Computed values

With HSE06, we obtain for Bi3Sb3F22 (P1) a volume of 17.8 Å³ per atom.
With PBEsol, we obtain for tetragonal ReGeSb (#129) a volume of 17.8 Å³ per atom.
With HSE06, we obtain for monoclinic NaAgAl₂O₄ (#7) a volume of 12.6 Å³ per atom.
Calculations on MnCo5GeSi (Pmmn) with r²SCAN yield a volume of 11.2 Å³ per atom.
With r²SCAN, we obtain for CdIr2S4 (Fd-3m) a volume of 19.1 Å³ per atom.
With r²SCAN, we obtain for BaFe2Al9 (P6/mmm) a volume of 18.1 Å³ per atom.
With r²SCAN, we obtain for AcBO3 (Pnma) a volume of 13.5 Å³ per atom.
With r2SCANh, we obtain for monoclinic RbNaGe₂O₅ (#14) a volume of 16.0 Å³ per atom.
With r²SCAN, we obtain for cubic La₆TaN₈ (#225) a volume of 18.1 Å³ per atom.
With r²SCAN, we obtain for orthorhombic Sr₃NiAs₂S₂ (#63) a volume of 29.6 Å³ per atom.
With r²SCAN, we obtain for tetragonal BaSr₂AlO₄F (#140) a volume of 14.8 Å³ per atom.
With r²SCAN, we obtain for orthorhombic Pd₂AgAu₃ (#38) a volume of 16.6 Å³ per atom.
In experiments on Zr2Ga (I4/mcm), the volume is 20.39 Å³/atom (diffraction). With r²SCAN, we obtain for Zr2Ga (P63/mmc) a volume of 20.0 Å³ per atom.
Calculations on ScWO3(OH)3 (P63) with r2SCAN+rVV10 yield a volume of 11.6 Å³ per atom.
With r²SCAN, we obtain for CsAuO2 (Cmcm) a volume of 24.7 Å³ per atom.
In the lab, AgCuO2 (R-3m) shows a volume of 12.39 Å³/atom (diffraction). With r²SCAN, we obtain for monoclinic AgCuO₂ (#12) a volume of 12.4 Å³ per atom.
In experiments on BaAu2O4 (I41/a), the volume is 15.14 Å³/atom (diffraction). With r²SCAN, we obtain for tetragonal BaAu₂O₄ (#88) a volume of 15.4 Å³ per atom.
With r2SCAN+rVV10, we obtain for NiB36N36 (C2/m) a volume of 9.0 Å³ per atom.
As measured, CoO2 (Cm) has a volume of 10.12 Å³/atom (diffraction). With r2SCAN+U, we obtain for λ-CoO₂ a volume of 10.2 Å³ per atom.
With r2SCAN+rVV10, we obtain for monoclinic Sn₆Nb₅Se₁₆ (#5) a volume of 24.2 Å³ per atom.
Calculations on tetragonal CaV₃O₆ (#137) with r²SCAN yield a volume of 10.3 Å³ per atom.
Calculations on triclinic LaBi₃O₆ (#1) with r²SCAN yield a volume of 18.4 Å³ per atom.
Calculations on monoclinic ZnV₇O₁₇ (#5) with r2SCAN+U yield a volume of 14.5 Å³ per atom.
Experimentally, Ca2Fe2O5 (Pnma) has a volume of 12.38 Å³/atom (diffraction). With r2SCAN+U, we obtain for rhombohedral Ca₂Fe₂O₅ (#166) a volume of 12.7 Å³ per atom.